Computed values

Within r2SCAN-L, MoCa2O4 (I4/mmm, #139) (at the lattice parameters of Sr2MoO4) is found to have a D(E) averaged from about 0.2 eV below to about 0.2 eV above E_F of 0.331 states/eV per atom. Within AM05, RhMnAs (P-62m, #189) (uud state) is found to have a D(E) averaged from about 0.2 eV below to about 0.2 eV above E_F of 0.915 states/eV per atom, a spin polarization around the Fermi energy of -4.16 %, a maximum site-projected spin moment of 3.301 μ_B and an E − E(FM start) of 183.5 meV per Mn atom. As measured, RhMnAs (hexagonal Fe2P-type, P-62m) has an ordered moment of 3.55 μB (for Mn, 6 K, neutron diffraction). WNb2SiGe5 (C2, #5) was studied in r²SCAN, where its D(E) averaged from about 0.2 eV below to about 0.2 eV above E_F equals 0.302 states/eV per atom, its polycrystalline shear modulus in the Voigt-Reuss-Hill approximation equals 127.6 GPa, its E_VRH equals 306.2 GPa, its Poisson's ratio ν_H in the Hill approximation equals 0.200, its longitudinal sound velocity v_l (polycrystalline) equals 6.128 km/s and its transverse wave speed c_T in a polycrystalline solid equals 3.754 km/s. PtS2F2 (C2/m) was studied in OFR2, where its D(E) averaged from about 0.2 eV below to about 0.2 eV above E_F equals 0.465 states/eV per atom. Within rev-vdW-DF2, orthorhombic copper germanate (+1.5% [001]/[100] shear strain) is found to have a D(E) averaged from about 0.2 eV below to about 0.2 eV above E_F of 0.249 states/eV per atom, a spin polarization around the Fermi energy of -42.52 %, a maximum site-projected spin moment of 0.587 μ_B, a strain energy E_s of 0.211 meV per atom and a shear stress of 0.359 GPa. IrHf2 (I4/mcm, #140) was studied in r2SCAN+rVV10, where its D(E) averaged from about 0.2 eV below to about 0.2 eV above E_F equals 0.813 states/eV per atom. AuV (Pm-3m, #221) was studied in r²SCAN (remark: doubtful), where its D(E) averaged from about 0.2 eV below to about 0.2 eV above E_F equals 0.873 states/eV per atom. Within GGA-PBEsol, Co3IrY2 (R-3m, #166) (remark: doubtful: it relaxed to a cell whose proportions differ from the given one's by over 8%) is found to have a D(E) averaged from about 0.2 eV below to about 0.2 eV above E_F of 1.225 states/eV per atom, a spin polarization around the Fermi energy of -28.91 % and a maximum site-projected spin moment of 0.743 μ_B. Within r2SCAN+rVV10, PtCoNiSi6 (Imm2) is found to have a D(E) averaged from about 0.2 eV below to about 0.2 eV above E_F of 0.136 states/eV per atom. Within r2SCAN+SOC, AgWHf (P4/nmm, #129) (at the lattice parameters of HfTaAg) is found to have a D(E) averaged from about 0.2 eV below to about 0.2 eV above E_F of 0.458 states/eV per atom. Within mBEEF, AuNi2Ti (P4/mmm, #123) is found to have a D(E) averaged from about 0.2 eV below to about 0.2 eV above E_F of 1.237 states/eV per atom and a mean magnitude of the group velocity on the Fermi surface of 1.866 10⁵ m/s. Within TM, GaRuMnNb (F-43m, #216) ((001) biaxial strain, ε = -4.5%) is found to have a D(E) averaged from about 0.2 eV below to about 0.2 eV above E_F of 0.715 states/eV per atom, a mean magnitude of the group velocity on the Fermi surface of 2.234 10⁵ m/s, a spin polarization around the Fermi energy of -82.07 % and a maximum site-projected spin moment of 0.967 μ_B. LiAg8 (P-3m1, #164) was studied in vdW-DF-cx, where its D(E) averaged from about 0.2 eV below to about 0.2 eV above E_F equals 0.277 states/eV per atom. Within BLYP, CaCd5As4 (P-3m1) is found to have a D(E) averaged from about 0.2 eV below to about 0.2 eV above E_F of 0.188 states/eV per atom. InAuPd (I4mm, #107) was studied in r2SCAN-L, where its D(E) averaged from about 0.2 eV below to about 0.2 eV above E_F equals 0.365 states/eV per atom and its mean magnitude of the group velocity on the Fermi surface equals 10.34 10⁵ m/s. tin selenide (P6_3/mmc, #194) was studied in r2SCAN-L, where its D(E) averaged from about 0.2 eV below to about 0.2 eV above E_F equals 0.147 states/eV per atom. Pd4RhSc5 (P4/mmm, #123) (ε_biax = +2% in the (100) plane, all other strains zero) was studied in r2SCAN-L, where its D(E) averaged from about 0.2 eV below to about 0.2 eV above E_F equals 0.650 states/eV per atom. Within r²SCAN, HgSbAs (P3m1, #156) is found to have a D(E) averaged from about 0.2 eV below to about 0.2 eV above E_F of 0.258 states/eV per atom, a mean magnitude of the group velocity on the Fermi surface of 7.959 10⁵ m/s, a polycrystalline shear modulus in the Voigt-Reuss-Hill approximation of 10.42 GPa, an E_VRH of 25.46 GPa, a C11 of 63.01 GPa and a C12 of 11.04 GPa. AlIn3N2As2 (Pmm2, #25) was studied in r²SCAN, where its D(E) averaged from about 0.2 eV below to about 0.2 eV above E_F equals 0.134 states/eV per atom. Within r²SCAN, GaZnCuIr (I-4m2, #119) is found to have a D(E) averaged from about 0.2 eV below to about 0.2 eV above E_F of 0.293 states/eV per atom and a mean magnitude of the group velocity on the Fermi surface of 7.607 10⁵ m/s. Within r2SCAN-L, Pt4MgCa (F-43m, #216) (at the lattice parameters of CaMgNi4) is found to have a D(E) averaged from about 0.2 eV below to about 0.2 eV above E_F of 0.689 states/eV per atom. MoZr2Cd (P4/mmm, #123) was studied in vdW-DF-C09, where its D(E) averaged from about 0.2 eV below to about 0.2 eV above E_F equals 0.845 states/eV per atom. GaInCr8 (P4/m, #83) (+3% [110]/[001] shear strain) was studied in r²SCAN, where its D(E) averaged from about 0.2 eV below to about 0.2 eV above E_F equals 0.102 states/eV per atom and its maximum site-projected spin moment equals 2.351 μ_B. NiPd2ZrSi4 (Pm, #6) (ε_biax = +2.25% in the (100) plane, all other strains zero) was studied in GGA-PBEsol, where its D(E) averaged from about 0.2 eV below to about 0.2 eV above E_F equals 0.395 states/eV per atom, its strain energy E_s equals 14.13 meV per atom and its average of the two in-plane principal stresses (tension taken as positive) equals 6.620 GPa.